Calculated properties

antifluorite Li2S; r²SCAN; cell volume per atom 15.4 Å³ per atom; vs measured: volume 15.62 Å³/atom (diffraction)
Ba3In2O6 (I4/mmm), (101) surface, 8.2 Å film; GGA-PBEsol; calculated Eg (direct) 1.214 eV
GaBN2 (P3m1, trigonal), Pb-on-Ga substitution (site 1 of 3), 1 in 12; MACE-MPA-0 (machine-learned potential); substitutional energy 4.98 eV
RuMoGe2 (P21, monoclinic); GGA-PBE; average DOS within approximately ±0.2 eV of the Fermi level 0.646 states/eV per atom
(11-20)-oriented ordered Si0.5Ge0.5 surface (P-3m1, trigonal), 5.9 Å film, hydrogen-capped; PET-OMAD-S (machine-learned potential); surface energy referenced to the bulk and molecular H2 0.218 J/m^2
AlB2P3 (I-4m2, tetragonal); GGA-PBE; directionally averaged hole effective mass (harmonic mean) 0.316 m0
SbGaSe2Te (R3m, rhombohedral), atomically thin sheet, 2 layers; PBE+D3(BJ) (remark: doubtful); workfunction 4.18 eV
LiAlS2 (P3m1), Pb substituting for Al, 1 in 9; LDA (remark: doubtful: it includes the strain energy of another functional's geometry); substitutional energy 2.31 eV